Calculated properties

HSE06 run on H₅InO₇P₂ (P6₃mc) finished: calculated minimum direct band gap = 5.92 eV, calculated energy gap including spin-orbit interaction = 5.92 eV
r²SCAN run on BeFeSi (I4mm) finished: calculated minimum direct band gap = 1.10 eV
HSE06 run on tetradymite Bi₂STe₂ finished: calculated minimum direct band gap = 0.78 eV, calculated energy gap including spin-orbit interaction = 0.17 eV, calculated smallest same-k valence-to-conduction gap with SOC = 0.17 eV; vs lab value: band gap 0.22 eV (polycrystal, from the Seebeck coefficient against temperature)
GW (G₀W₀@r2SCAN) run on BaGa2O4 (Cmc21) finished: calculated minimum direct band gap = 5.80 eV, VBM quasiparticle weight Z = 0.78, quasiparticle weight at the conduction band minimum = 0.85, calculated energy gap including spin-orbit interaction = 5.76 eV, calculated smallest same-k valence-to-conduction gap with SOC = 5.79 eV
HSE06 run on BiCl₆LiMn (P3̄1c) finished: calculated minimum direct band gap = 4.71 eV, calculated energy gap including spin-orbit interaction = 3.69 eV
r2SCAN+U run on CdNiO₆Pu (C2/c) finished: calculated minimum direct band gap = 0.96 eV, calculated energy gap including spin-orbit interaction = 0.86 eV
HSE06 run on K₂Pu₂Se₆U (C2/m) finished: calculated minimum direct band gap = 1.88 eV
r²SCAN run on AgLi₃N₄O₁₂ (R32) finished: calculated minimum direct band gap = 2.71 eV
HSE06 run on BaCeCuSeS2 (Cmcm) finished: calculated minimum direct band gap = 2.34 eV
r²SCAN run on ClO₄RuSr (P1̄) finished: calculated minimum direct band gap = 0.31 eV
HSE06 run on (NH₄)₂Mn(H₂P₂O₇)₂·2H₂O (P1̄) finished: calculated minimum direct band gap = 5.23 eV
HSE06 run on Na₂Sc₂Te₆U (C2/m) finished: calculated minimum direct band gap = 1.65 eV
HSE06 run on CuAmOTe (P4/nmm) finished: calculated minimum direct band gap = 0.29 eV
HSE06 run on Fe(SO4)2 (P1) finished: calculated minimum direct band gap = 0.47 eV
HSE06 run on GeMg₂O₄ (Fddd) finished: calculated minimum direct band gap = 5.02 eV, calculated energy gap including spin-orbit interaction = 4.99 eV; vs lab value: GeMg2O4 (spinel, Fd-3m): optical gap 5.1 eV (film, spectroscopic ellipsometry)
HSE06 run on Cs₃Ni₃S₈Ta₂ (C2) finished: calculated minimum direct band gap = 2.23 eV, calculated energy gap including spin-orbit interaction = 2.17 eV